DFT results

1. MnNi2 (C2/m, #12): r²SCAN magnetic moment 1.6 μB per atom
2. MgVCo4Ga2 (P4/mmm): LDA magnetic moment 0.0 μB per atom
3. SrPbZrVO6 (F-43m, #216): LDA magnetic moment 0.1 μB per atom
4. MnHgF2 (C2/m, #12), (001) biaxial strain, ε∥ = +3%, ε⊥ = 0: HSE06 magnetic moment 0.0 μB per atom
5. FeSn5 (I4/mcm, #140): PBEsol magnetic moment 0.3 μB per atom
6. TaMnPd6 (P4/mmm, #123), pressure: 15 GPa: PBEsol magnetic moment 0.6 μB per atom
7. YFe2Ge2 (I4/mmm, #139): PBEsol (remark: doubtful: it relaxed to a cell whose proportions differ from the given one's by over 8%) magnetic moment 0.2 μB per atom
8. TlNiInF6 (P312, #149): r²SCAN magnetic moment 0.2 μB per atom
9. FeMn3Ni3 (P1, #1), fixed FeMn3Pd3 cell: PBEsol magnetic moment 0.0 μB per atom
10. LiCe2OsO6 (P21/c, #14): PBEsol magnetic moment 0.1 μB per atom
11. Co3Pt (I4/mmm, #139), uniaxial strain ∥ [001]: -3%: BEEF-vdW magnetic moment 1.4 μB per atom
12. CaMnO2 (Pmmn, #59), pressure: 2 GPa: AM05 magnetic moment 1.3 μB per atom
13. Mn2Pd4InSn (R-3m), spins ferromagnetic: vdW-DF-cx magnetic moment 1.0 μB per atom
14. Mn2CoGe (P4/mmm), +3% biaxial strain in the (001) plane: PBEsol+SOC magnetic moment 1.4 μB per atom; vs expt.: unstrained Mn2CoGe (F-43m): saturation moment per atom = 0.7475 μB (polycrystal, 5 K, SQUID)
15. MgVO3 (Cmcm, #63), (100) biaxial strain, ε∥ = +2.4%, ε⊥ = 0: CAM-B3LYP magnetic moment 0.2 μB per atom
16. URh2Si2 (I4/mmm, #139), ε_biax = +1.2% in the (110) plane: HSE06 magnetic moment 0.0 μB per atom
17. Co5NiCu (I4mm, #107): r²SCAN magnetic moment 1.4 μB per atom
18. CaFeOTe (P21/m, #11): B3PW91 magnetic moment 0.0 μB per atom
19. AgNiI4 (C2, #5), strained +4.5% in shear between [010] and [100]: GAM magnetic moment 0.0 μB per atom
20. InZnVF6 (P312), spins ferromagnetic: HSE06 magnetic moment 0.2 μB per atom
21. FeCoPt5 (R3m, #160), ε = +1.5% along [0001], all other strain components zero: PBEsol magnetic moment 0.9 μB per atom
22. Co5WSi4 (P4/mmm, #123): r2SCAN+rVV10 magnetic moment 0.4 μB per atom
23. LaFeAl2O6 (P4/mmm, #123): r²SCAN (remark: not the ground state) magnetic moment 0.5 μB per atom
24. TaCrFe4 (P-3m1, #164), fixed TaMoFe4 cell: GAM magnetic moment 1.9 μB per atom
25. CaRuPb2O6 (R-3, #148), ordered, space group R-3, 50% unlike pairs: r²SCAN magnetic moment 0.2 μB per atom
26. Sn2V2SSe7 (P3m1, #156), fixed Ti2V2SSe7 cell: r2SCAN+D3(BJ) magnetic moment 0.2 μB per atom
27. VO2 (Fmm2): HSE06+D3(BJ) magnetic moment 0.3 μB per atom
28. PrSCl (P4/nmm, #129): B3LYP magnetic moment 0.7 μB per atom
29. Co8Al (I4/mmm), spins ferromagnetic: PBEsol magnetic moment 1.3 μB per atom
30. Cr2TiNbN4 (P2/m, #10), 120-degree spiral spin configuration: LDA magnetic moment 0.0 μB per atom
31. LaCoZn3 (Pm-3m, #221): WC magnetic moment 0.0 μB per atom
32. VReFe4 (F-43m), +1% biaxial strain in the (001) plane: PBEsol magnetic moment 0.6 μB per atom